crystal, space group, system, functional, remark, result, expt.
zinc-blende SeZn, #216, +4.5% [110] uniaxial strain, Stillinger-Weber (force field), -, volume 23.2 Å³/atom, unstrained SeZn (F-43m): volume = 22.76 Å³/atom (diffraction)
Ga4AlP3As2, R3m, -, SCAN+rVV10, doubtful: it includes the strain energy of another functional's geometry, energy of formation -0.46 eV/atom, -
HgMg₃S₄, #65, -, HSEsol, -, calculated smallest direct gap 1.054 eV, -
MnRu, #51, -, GGA-PBEsol, -, density of states within about 0.4 eV of the Fermi level 1.068 states/eV per atom; highest zone-centre vibration of the computed cell 284.3 cm⁻¹, -
GeSi₂, #164, under biaxial strain of +1% in the (0001) plane, GGA-PBEsol, -, volume 21.1 Å³/atom, -
CuRuZr₄, #123, -, revTPSS, -, density of states within about 0.2 eV of the Fermi level 0.725 states/eV per atom, -
Al₂LaPt₂Zn, #164, -, r²SCAN, without LO-TO splitting, top optical phonon 318 cm-1, -
Ni2CuAl5, Pm, -, GGA-PBEsol, -, energy of formation -0.31 eV/atom, -
Mo₄W₅, #139, under biaxial strain of -3% in the (100) plane, HSE, -, calculated band gap 0.00 eV, -
AlYZr₂, #123, -, SevenNet-l3i5 (machine-learned potential), -, bulk modulus 72 GPa, -
MgS₆Zn₅, #156, -, DFT-LDA, -, calculated band gap 2.44 eV, -
AgBa₂N, #160, -, HSE, -, calculated band gap 0.80 eV, -